With r2SCAN+rVV10, we obtain for wurtzite ZnO with 8.33% Li and 8.33% Ga on the cation sublattice (zero stress, one Zn40Li4Ga4O48 special quasirandom structure (SQS)) (remark: not checked against measurements) a lattice constant a of 3.217 Å and a lattice constant c of 5.159 Å.

With r2SCAN+rVV10, we obtain for the 180° domain wall on (10-10) in wurtzite Ga0.833In0.167N (the zigzag inversion boundary IDB*, one random arrangement of 216 sites) a lattice constant a (of a single domain) of 3.236 Å and a lattice constant c (of a single domain) of 5.263 Å.

With LDA, we obtain for HfO2 in the polar orthorhombic phase (space group Pca2_1, No. 29) with uncompensated V_O on 1.56% of O sites (film orientation: (111), biaxial strain: +2%, cell: Hf32O63) (remark: not checked against measurements) a lattice constant a of 5.225 Å, a lattice constant b of 5.019 Å and a lattice constant c of 5.022 Å.

With LDA, we obtain for rs-Al0.67Sc0.33N doped with 18.8 cat.% Be and compensated by V_N on 6.25% of the N sites (zero stress, one Al23Sc16Be9N45 special quasirandom structure (SQS)) (remark: not checked against measurements) a lattice constant a of 4.181 Å.

With LDA, we obtain for h-BN-like bulk Al0.67Sc0.33N (layers kept flat) with 6.25% of the cations replaced by Be and 2.08% of the N atoms removed for charge compensation (zero stress, one Al29Sc16Be3N47 special quasirandom structure (SQS)) (remark: not checked against measurements) a lattice constant a of 3.392 Å and a lattice constant c of 4.233 Å.

With r2SCAN, we obtain for zinc and silicon co-doped AlN, hexagonal BN-like polymorph with planarity enforced, 12.5% and 12.5% of cation sites respectively (zero stress, one Al36Zn6Si6N48 special quasirandom structure (SQS)) (remark: not checked against measurements) a lattice constant a of 3.289 Å and a lattice constant c of 4.189 Å.

With r2SCAN+rVV10, we obtain for anatase-phase TiO2 in which 1 Lu and 1 Ta replace Ti atoms in a cell of 8 formula units (lowest-energy configuration found, zero stress, space group P2, axes of the ideal anatase cell with a ≤ b) (remark: not checked against measurements; its symmetry isn't settled) a lattice constant a of 3.831 Å, a lattice constant b of 3.831 Å, a lattice constant c of 9.784 Å, a volume per formula unit of 35.91 Å³ and a largest deviation of a cell angle from 90° of 0.1 degrees.

Calculations on wurtzite AlN:Hf with 6.25% cation-site substitution and 2.08% of cation sites vacant for charge compensation ((0001) epitaxial film, +1% biaxial strain, alloy modeled by one Al44Hf3N48 SQS) with r2SCAN+rVV10 (remark: not checked against measurements) yield a lattice constant a of 3.170 Å and a lattice constant c of 4.960 Å.

With PBEsol, we obtain for wurtzite AlN with La on 16.7% of the cation sites, with the dopants confined to every second basal plane (stress-free, Al40La8N48 cell) (remark: not checked against measurements) a lattice constant a of 3.247 Å and a lattice constant c of 5.220 Å.

With r2SCAN+rVV10, we obtain for polar orthorhombic Hf0.5Zr0.5O2 doped with 3.12% Ca (cation-site basis) with both compensating (1.56%) and uncompensated (1.56%) vacancies on the O sites (zero stress, one Zr16Hf15CaO62 special quasirandom structure (SQS)) (remark: not checked against measurements) a lattice constant a of 5.235 Å, a lattice constant b of 5.049 Å and a lattice constant c of 5.082 Å.

Calculations on B1-structure Al0.75Sc0.25N with O at an anion-site fraction of 6.25% and charge-compensating cation vacancies at a cation-site fraction of 2.08% (zero stress, one Al35Sc12N45O3 special quasirandom structure (SQS)) with PBEsol (remark: not checked against measurements) yield a lattice constant a of 4.168 Å.

Calculations on cerium-doped ZrO2 in the polar Pca2_1 phase, Ce on 12.5% of cation sites ((001) epitaxial film, -2% biaxial strain, alloy modeled by one Zr28Ce4O64 SQS) with LDA (remark: not checked against measurements) yield a lattice constant a of 5.138 Å, a lattice constant b of 4.967 Å and a lattice constant c of 5.171 Å.

Calculations on polar orthorhombic (Pca21) ZrO2 with La on 12.5% of the cation sites and compensating vacancies on 3.12% of the O sites, with the dopants filling adjacent cation planes in turn, normal to the polar phase's b axis (stress-free, Zr28La4O62 cell) with r2SCAN+rVV10 (remark: not checked against measurements) yield a lattice constant a of 5.300 Å, a lattice constant b of 5.149 Å and a lattice constant c of 5.163 Å.

With LDA, we obtain for layered hexagonal GaN alloyed with In (8.33% of the cation sublattice), flat layers imposed (zero stress, one Ga44In4N48 special quasirandom structure (SQS)) (remark: not checked against measurements) a lattice constant a of 3.311 Å and a lattice constant c of 4.710 Å.

With PBEsol, we obtain for polar o-Hf0.5Zr0.5O2 with 9.38% of the cations replaced by Cd and 4.69% of the O sites left vacant as compensation (zero stress, one Zr15Hf14Cd3O61 special quasirandom structure (SQS)) (remark: not checked against measurements; the polar phase is strongly distorted; a more distorted form of the stress-free polar phase is lower) a lattice constant a of 5.213 Å, a lattice constant b of 5.080 Å and a lattice constant c of 5.101 Å.

Calculations on wurtzite AlN with 16.7% Zn and 16.7% Zr on the cation sublattice ((0001) epitaxial film, +1% biaxial strain, alloy modeled by one Al32Zn8Zr8N48 SQS) with PBEsol (remark: not checked against measurements) yield a lattice constant a of 3.257 Å and a lattice constant c of 5.003 Å.

Calculations on polar orthorhombic (Pca21) HfO2 with Cd on 6.25% of the cation sites and compensating vacancies on 3.12% of the O sites (stress-free, one quasi-random Hf30Cd2O62 cell) with r2SCAN (remark: not checked against measurements) yield a lattice constant a of 5.250 Å, a lattice constant b of 5.028 Å and a lattice constant c of 5.098 Å.

With LDA, we obtain for cubic zinc-blende AlN with 27.1% of the cations substituted by Sc (zero stress, one Al35Sc13N48 special quasirandom structure (SQS)) a lattice constant a of 4.467 Å.

With PBEsol, we obtain for wurtzite AlN with 16.7% Zn and 16.7% Ti on the cation sublattice ((0001) epitaxial film, -2% biaxial strain, alloy modeled by one Al32Zn8Ti8N48 SQS) (remark: not checked against measurements) a lattice constant a of 3.105 Å and a lattice constant c of 5.113 Å.

Calculations on rs-Al0.75Sc0.25N doped with 6.25 cat.% Mg and compensated by V_N on 2.08% of the N sites (zero stress, one Al33Sc12Mg3N47 special quasirandom structure (SQS)) with r2SCAN (remark: not checked against measurements) yield a lattice constant a of 4.197 Å.

With r2SCAN, we obtain for cerium-doped HfO2 in the polar Pca2_1 phase, Ce on 6.25% of cation sites ((001) epitaxial film, -1% biaxial strain, alloy modeled by one Hf30Ce2O64 SQS) (remark: not checked against measurements) a lattice constant a of 5.216 Å, a lattice constant b of 5.007 Å and a lattice constant c of 5.121 Å.

With r2SCAN+rVV10, we obtain for layered hexagonal (held flat) Al0.83Sc0.17N with compensating vacancies on 2.08% of the cation sites and compensating vacancies on 2.08% of the N sites (zero stress, one Al39Sc8N47 special quasirandom structure (SQS)) a lattice constant a of 3.352 Å and a lattice constant c of 4.243 Å.

Calculations on MgO with the sodium chloride structure ((001) film at 0% biaxial strain, space group Fm-3m, pseudocubic axes a ≤ b) with PBEsol (remark: not checked against measurements) yield a lattice constant a of 4.211 Å, a lattice constant b of 4.211 Å, a lattice constant c of 4.211 Å and a volume per formula unit of 18.66 Å³.

Calculations on hexagonal Os (osmium) (space group #194) with r2SCAN yield a lattice constant a of 2.738 Å and a lattice constant c of 4.318 Å. Experimentally, it has a = 2.74 Å (hexagonal).

With r2SCAN, we obtain for orthorhombic Sn3Pd (space group #64) (lattice constants b < c < a) a lattice constant a of 17.358 Å, a lattice constant b of 6.490 Å and a lattice constant c of 6.527 Å. Measurements on it find a = 17.2, b = 6.47, c = 6.5 Å (diffraction, on the paper's own axes).

With r2SCAN+rVV10, we obtain for scandium-doped wurtzite GaN (16.7% of cation sites) ((0001) epitaxial film, -3% biaxial strain, alloy modeled by one Ga40Sc8N48 SQS) (remark: not checked against measurements) a lattice constant a of 3.138 Å and a lattice constant c of 5.309 Å.

Calculations on ZrO2 in the polar orthorhombic phase (space group Pca2_1, No. 29) with uncompensated V_O on 3.12% of O sites (film orientation: (001), biaxial strain: 0%, cell: Zr32O62) with LDA (remark: not checked against measurements) yield a lattice constant a of 5.212 Å, a lattice constant b of 5.017 Å and a lattice constant c of 5.008 Å.

With PBEsol, we obtain for CaHfO3 perovskite (stress-free Pnma crystal, a ≤ b ≤ c along the pseudocubic cell edges) a lattice constant a of 3.969 Å, a lattice constant b of 3.978 Å, a lattice constant c of 3.978 Å and a volume per formula unit of 62.78 Å³.

With PBEsol, we obtain for Nd-doped, O-deficient anatase TiO2 (2 Nd_Ti + 1 V_O in 12 f.u.) (lowest-energy configuration found, zero stress, space group P1, axes of the ideal anatase cell with a ≤ b) (remark: not checked against measurements; the anatase cell is partly reconstructed) a lattice constant a of 3.540 Å, a lattice constant b of 3.671 Å, a lattice constant c of 11.230 Å, a volume per formula unit of 36.32 Å³ and a largest deviation of a cell angle from 90° of 4.1 degrees.

With PBEsol, we obtain for ZB GaN containing 25% zinc and 25% titanium (cation basis) (zero stress, one Ga24Zn12Ti12N48 special quasirandom structure (SQS)) (remark: not checked against measurements) a lattice constant a of 4.535 Å.

With LDA, we obtain for Ruddlesden-Popper Sr2TiO4 with Sr-site Ca substitution (x = 2/4 per formula unit) (lowest arrangement found, stress-free, space group Cmm2, the ideal Ruddlesden-Popper cell's axes a ≤ b) (remark: not checked against measurements; its symmetry isn't settled) a lattice constant a of 3.830 Å, a lattice constant b of 3.834 Å, a lattice constant c of 12.151 Å, a volume per formula unit of 89.21 Å³ and a mean bond angle at the anions that join octahedra of 175.3 degrees.

With LDA, we obtain for polar o-HfO2 with 3.12% of the cations replaced by Be and 1.56% of the O sites left vacant as compensation ((001) epitaxial film, -2% biaxial strain, alloy modeled by one Hf31BeO63 SQS) (remark: not checked against measurements) a lattice constant a of 5.078 Å, a lattice constant b of 4.892 Å and a lattice constant c of 5.060 Å.